Q: What does LDA give for the (110) surface plane of NiSi (space group Pmmn, no. 59) (6.6 Å thick film)?
A: The calculated bandgap is 0.00 eV.
In the lab, bulk NiSi (Pnma) shows a band gap of 0 eV (metallic, no gap).

Q: What does PBEsol give for AgCuIn4 (space group Cmme, no. 67)?
A: The volume per atom is 20.4 Å³ per atom.

Task: estimate the MACE-MPA-0+D3(BJ) (machine-learned potential) result for Al4In2Ga2Te3Se5 (space group Pm, no. 6).
Answer: formation energy per atom -0.48 eV/atom

Q: What does PBE give for S substituting for N (SN) (next to 6 Hf) in ordered Hf0.75Ti0.25N (space group R-3m, no. 166) (1 in every 16 substituted)?
A: The density of states within about 0.4 eV of the Fermi energy is 0.337 states/eV per atom.

Q: What does PBEsol give for LaYSb2 (space group R-3m, no. 166)?
A: The density of states within about 0.2 eV of the Fermi energy is 0.157 states/eV per atom and the Fermi-surface average of vF is 6.067 10⁵ m/s.

Task: estimate the r²SCAN+D3(BJ) result for Zr2SnPtS8 (space group C2/m).
Answer: mean layer spacing 5.815 Å

Q: What does PBE+D3(BJ) give for a neutral Al vacancy defect (VAl) in SbAlSe3 (space group P3m1, no. 156) (35-atom cell, μi = μi(pure element))?
A: The ΔEf is 1.92 eV.

Task: estimate the PBEsol result for the (110) surface plane of GdYN2 (space group P4/mmm, no. 123) (4.9 Å thick film).
Answer: density of states within about 0.2 eV of the Fermi energy 0.017 states/eV per atom and max. atomic spin moment ms 6.780 Bohr magnetons

Q: What does Stillinger-Weber (force field) give for Cd4SeS3 (space group P-43m)?
A: The Hill-averaged shear modulus GH is 38.66 GPa, the isotropic Young's modulus in the Voigt–Reuss–Hill (VRH) scheme is 95.21 GPa, the ΔE_mix vs. F-43m CdSe and F-43m CdS is 4.061 meV/atom, the ν (Hill average) is 0.232, the longitudinal sound speed in the polycrystalline material is 4.666 km/s and the shear sound speed (polycrystalline) is 2.758 km/s.

Q: What does r²SCAN give for BaGa2Au3 (space group P-3m1, no. 164) (remark: doubtful: the cell and its end members may not have kept one structure)?
A: The ΔE_mix vs. P6/mmm BaGa5 and P6/mmm BaAu5 is -167.9 meV/atom.

Q: What does PBE give for WS2 (space group P63/mmc, no. 194)?
A: The electron effective mass m* is 0.51 m_e.

Task: estimate the PBEsol result for a neutral native Al interstitial (Al_i) in Sc2GaAlO6 (space group R3, no. 146) (40-atom simulation cell).
Answer: total magnetic moment per cell 1 Bohr magnetons and max. atomic spin moment ms 0.131 Bohr magnetons

Task: estimate the LDA result for a neutral O interstitial defect (O_i) in HfIr3 (space group Pm-3m, no. 221) (32-atom supercell, Hf-rich conditions) (remark: doubtful: it includes the strain energy of another functional's geometry).
Answer: ΔEf -0.57 eV

Task: estimate the PBE+D3(BJ) result for SnSi5C6 (space group P31m, no. 157).
Answer: calculated minimum vertical band gap 2.469 eV

Task: estimate the PBEsol result for Co (space group Fm-3m, no. 225).
Answer: DOS(EF) 1.189 states/eV per atom, Fermi-surface average of vF 3.732 10⁵ m/s, spin polarisation in the vicinity of the Fermi level -75.39 % and max. atomic spin moment ms 1.612 Bohr magnetons
Experiment gives Co (cubic close-packed (fcc), nanocrystalline, Fm-3m) an ordered moment of 1.8 μB (film, 21.6 nm, for Co, 300 K, SQUID magnetometry).

Q: What does r²SCAN+rVV10 give for HfZrTi2O8 (space group P422, no. 89)?
A: The formation energy per atom is -3.65 eV/atom.

Q: What does optB86b-vdW give for the (001) surface plane of FePdSi2 (space group P21, no. 4) (14.0 Å thick film) (remark: doubtful: it includes the strain energy of another functional's geometry)?
A: The E_surf is 1.93 J/m2.

Q: What does PET-OMat-S (machine-learned potential) give for the (10-10) surface plane of TaSiC2 (space group P63mc, no. 186) (13.9 Å thick film)?
A: The E_surf is 1.37 J/m2.

Q: What does PBE+D3(BJ) give for a sheet of ordered Sn0.75Ge0.25Se2 (space group P-3m1, no. 164) (1L nanosheet)?
A: The harmonic mean of the directional hole effective masses is 0.342 m_e.

Task: estimate the LDA result for the (010) surface plane of cotunnite (PbCl2) (space group Pnma, no. 62) (9.0 Å thick film).
Answer: electron affinity (EA) 3.95 eV

Task: estimate the SevenNet-0 (machine-learned potential) result for Si6Ge2CSn3 (space group Cm, no. 8) (remark: doubtful: it relaxed to a cell whose proportions differ from the given one's by over 8%).
Answer: shear sound speed (polycrystalline) 2.167 km/s and elastic Debye temperature θD 258.4 K

Q: What does PBE+D3(BJ) give for ordered AlAs0.125P0.875 (space group P3m1, no. 156)?
A: The electron effective mass m* is 0.32 m_e.

Task: estimate the RPBE result for a neutral Al-on-In antisite in InAl3O6 (space group R3) (40-atom cell, from the pure elements) (remark: doubtful: it includes the strain energy of another functional's geometry).
Answer: ΔEf -3.90 eV

Q: What does RPBE give for MnCrIr6Si8 (space group R3, no. 146)?
A: The magnetic moment per atom is 0.18 μB/atom.

Task: estimate the LDA result for the (0001) surface plane of In (space group P63/mmc, no. 194) (19.0 Å thick film).
Answer: E_surf 0.47 J/m2
In the lab, In (I4/mmm) shows a mean surface energy of 0.63 J/m² (generally measured just below melting point).

Q: What does PBE give for beta-AlH3?
A: The lattice parameter along the a axis is 9.079 Å.
Experimentally, AlH3 (Fd-3m) has a = 9.004 Å (powder neutron and synchrotron X-ray diffraction).

Task: estimate the LAK result for the (001) surface plane of NbSeBr (space group F-43m, no. 216) (10.3 Å thick film).
Answer: electron affinity (EA) 4.25 eV

Task: estimate the PBE result for the (001) surface of RbBSe3 (space group P21/c) (11.9 Å film) (remark: doubtful: it includes the strain energy of another functional's geometry).
Answer: E_surf 0.29 J/m2

Q: What does LDA give for a neutral Ru vacancy defect (VRu) (next to 4 Nb and 8 Ru) in ordered Ta0.5Nb0.5Ru3 (space group P4/mmm, no. 123) (32-atom simulation cell)?
A: The density of states within about 0.4 eV of the Fermi energy is 1.072 states/eV per atom.

Q: What does PW91 give for a sheet of TiSSe (space group R3m, no. 160) (2-layer-thick film) (remark: doubtful: the smearing may have much effect on the result)?
A: The electron affinity (EA) is 5.90 eV.

Task: estimate the HSE06@PBE result for the (110) surface plane of chalcopyrite-type ZnSiP2 (13.4 Å thick film).
Answer: electron affinity (EA) 4.46 eV

Task: estimate the r²SCAN result for a neutral Ga vacancy defect (VGa) (3-fold site) in Ga3AsN2 (space group Cmc21, no. 36) (36-atom simulation cell).
Answer: total magnetic moment per cell 1 Bohr magnetons and max. atomic spin moment ms 0.352 Bohr magnetons